DFT results

| compound | space group | system | method | remark | result | measured |
|---|---|---|---|---|---|---|
| monoclinic Al₄Se₃S | Cm, No. 8 | lattice parameters set to Ga₄Se₃S values | r2SCAN+rVV10 | - | hole mass (harmonic mean over directions) 0.484 m_e | - |
| monoclinic SnGe₁₀Si | Pm, No. 6 | - | PET-OMAD-S (machine-learned potential) | - | bulk modulus 62 GPa | - |
| PbSnBi2 | P3m1 | -0.75% biaxial strain in the (0001) plane | PW91 | - | density of states within about 0.2 eV of the Fermi level 0.298 states/eV per atom | - |
| trigonal HgSiCS | P3m1, No. 156 | - | MACE-MPA-0 (machine-learned potential) | doubtful: it relaxed to a cell whose proportions differ from the given one's by over 8%; without LO-TO splitting | highest zone-center phonon 582 cm-1 | - |
| rhombohedral In₅P₄As | R3m, No. 160 | -3% biaxial strain parallel to (0001) | PBE+D3 | doubtful: the gap is so narrow that the bands may be crossed or inverted | calculated smallest direct gap 0.128 eV | - |
| Al2AsSb | P3m1 | on the lattice of Ga2AsSb | GGA-PBEsol | - | bulk modulus 64 GPa | - |
| tetragonal W-Ni compound WNi | P4/mmm, No. 123 | - | r²SCAN | - | lattice constant a 2.654 Å; lattice constant c 3.729 Å; density 15.34 g/cm³; mean distance to the nearest neighbour 2.645 Å; shortest distance from Ni to its first shell of neighbours 2.645 Å; longest distance from Ni to its first shell of neighbours 2.654 Å | - |
| ScTiN2 | P4/mmm | - | GGA-PBEsol | without LO-TO splitting | highest zone-center phonon 606 cm-1 | - |
| trigonal InGaAl₂P₄ (indium gallium aluminum phosphide) | P3m1, No. 156 | +3% biaxial strain parallel to (0001) | LDA | without LO-TO splitting | highest zone-center phonon 436 cm-1 | - |
| hexagonal Ta-Nb-Co compound TaNbCo₄ | P6̄m2, No. 187 | FM ordering | GGA-PBE | - | volume 13 Å³/atom | - |
| hexagonal Gd-Hg-Al compound GdHgAl | P6₃/mmc, No. 194 | lattice parameters set to GdHgPb values | GGA-PBE | - | mean distance to the nearest neighbour 3.165 Å; mean distance from the Al site to its 3 nearest neighbours 3.006 Å | - |
| orthorhombic MnS (manganese sulfide) | Cmc2₁, No. 36 | shear strain of +3% between the [100] and [010] directions | GGA-PBEsol | - | magnetic moment 0.0 μB/atom | - |
| wurtzite CdS | P63mc | - | LDA | - | volume 24 Å³/atom | volume 25.12 Å³/atom (diffraction) |
| monoclinic NaBiTi₂O₆ (sodium bismuth titanium oxide) | C2/m, No. 12 | - | LDA | doubtful: it includes the strain energy of another functional's geometry | formation energy -2.6 eV/atom | - |
| orthorhombic ScGaAlN₃ (scandium gallium aluminum nitride) | Imm2, No. 44 | - | RPBE | - | electron effective mass 0.51 m_e | - |
| orthorhombic PbTiO₃ (lead titanium oxide) | Amm2, No. 38 | (100) plane strained biaxially by -3%, remaining dimensions unchanged | MACE-MPA-0 (machine-learned potential) | - | energy relative to the unstrained cell 15.54 meV/atom; mean in-plane stress, positive in tension -7.213 GPa | - |
| w-BN | P6₃mc, No. 186 | - | GW (G0W0 from PBE) | - | calculated band gap 6.9 eV | BN (phase not stated): band gap 6.4 eV (300 K, indirect) |
| rhombohedral BAlNP | R3m, No. 160 | - | GGA-PBEsol | - | lowest optical phonon at the zone centre (negative if imaginary) 194.3 cm⁻¹; mean electronic relative permittivity 7.305 | - |
| tetragonal CdHg₃Te₄ (cadmium mercury telluride) | P4̄m2, No. 115 | shear strain of +4.5% between the [100] and [001] directions | Stillinger-Weber (force field) | - | energy relative to the unstrained cell 4.018 meV/atom; shear stress 0.845 GPa | - |
| rhombohedral Sc₂In₂GaN₅ (scandium indium gallium nitride) | R3m, No. 160 | - | PET-OMat-S (machine-learned potential) | - | bulk modulus 180 GPa | - |
| rhombohedral Mg₂SiGeO₆ | R3, No. 146 | +1% biaxial strain parallel to (0001) | GGA-PBE | - | calculated smallest direct gap 4.805 eV | - |
| rhombohedral In₄Ga₃As₇ (indium gallium arsenide) | R3m, No. 160 | - | r²SCAN | - | formation energy -0.4 eV/atom | - |
| trigonal PtP₂ (platinum phosphide) | P3̄m1, No. 164 | - | LDA | doubtful: it includes the strain energy of another functional's geometry | formation energy -0.3 eV/atom | - |
| tetragonal Ru-Co-Rh compound RuCoRh | I4mm, No. 107 | lattice parameters set to RuCoNi values | GGA-PBEsol | doubtful | magnetic moment 0.1 μB/atom | - |